monticellite (CaMgSiO4) (No. 62); r²SCAN; V/N 12.1 Å³/atom [measured: volume 12.24 Å³/atom (diffraction)]
ikunolite (Bi4S3) (No. 166); optB86b-vdW; V/N 28.2 Å³/atom [measured: volume 27.83 Å³/atom (diffraction)]
Zr2N (No. 136); GGA-PBEsol; V/N 15.7 Å³/atom
Mg7SiN6 (No. 72); r²SCAN; V/N 11.3 Å³/atom
CoNi2B (No. 62); r²SCAN; V/N 9.2 Å³/atom
La2BiO2 (No. 139); r²SCAN; V/N 23.7 Å³/atom
LuZrRu2 (No. 225); r²SCAN; V/N 17.6 Å³/atom
ErCuAs2 (P4/nmm); r2SCAN+rVV10; V/N 18.0 Å³/atom [measured: volume 18.30 Å³/atom (293 K, diffraction)]
LaAl2Si2 (No. 164); r²SCAN; V/N 21.8 Å³/atom
Pb5ZrTi4O15 (Cmm2); r2SCAN+rVV10; V/N 13.1 Å³/atom
La2Ni2Zn (No. 71); r2SCAN+rVV10; V/N 20.0 Å³/atom
LiMnI3 (No. 148); r2SCAN+rVV10; V/N 30.7 Å³/atom
Tl3AgTe2 (No. 14); r2SCAN+rVV10; V/N 30.7 Å³/atom [measured: volume 30.15 Å³/atom (diffraction)]
Ta8N13 (Pm), no spin; r²SCAN; V/N 12.9 Å³/atom
HgFe2O4 (No. 227); r2SCAN+U+rVV10; V/N 12.1 Å³/atom
Ag16PtTa15O48 (No. 148); r²SCAN; V/N 12.1 Å³/atom